DFT results

[Tersoff (force field)] SiGe (R-3m), +2% axial strain in the [11-20] direction: volume per atom = 21.5 A^3/atom
[DFT-PBEsol] LaCeSb2Te2 (P4mm), -1.5% axial strain in the [100] direction: volume per atom = 28.9 A^3/atom
[DFT-PBEsol] Cd2SiMoO7 (Cm), -3% uniaxial strain along [010]: volume per atom = 13.6 A^3/atom
[DFT-PBEsol] Lu2AsPO8 (I-4m2), under biaxial strain of +1.6% in the (100) plane: volume per atom = 12.1 A^3/atom
[DFT-PBEsol] RuAl2 (I4/mmm), at 12 GPa: volume per atom = 13.0 A^3/atom
[RPBE] Mg3CdS2Se2 (Cmm2): volume per atom = 26.4 A^3/atom
[DFT-PBEsol] NbTaLi2O6 (P4mm): volume per atom = 12.4 A^3/atom
[DFT (r2SCAN)] CrNbW2N4 (P3m1): volume per atom = 9.8 A^3/atom
[PET-OMat-S (machine-learned potential)] SnC (P63mc), P = 4 GPa: volume per atom = 15.9 A^3/atom
[DFT (r2SCAN)] Ge2Sb2SeSTe3 (Cm), P = 2 GPa: volume per atom = 28.0 A^3/atom
[DFT (r2SCAN)] PbCP2H5I3 (Amm2): volume per atom = 25.4 A^3/atom
[DFT-PBE] BaHBr (P4/nmm): volume per atom = 25.8 A^3/atom [lab value: volume = 25.30 Å³/atom (diffraction)]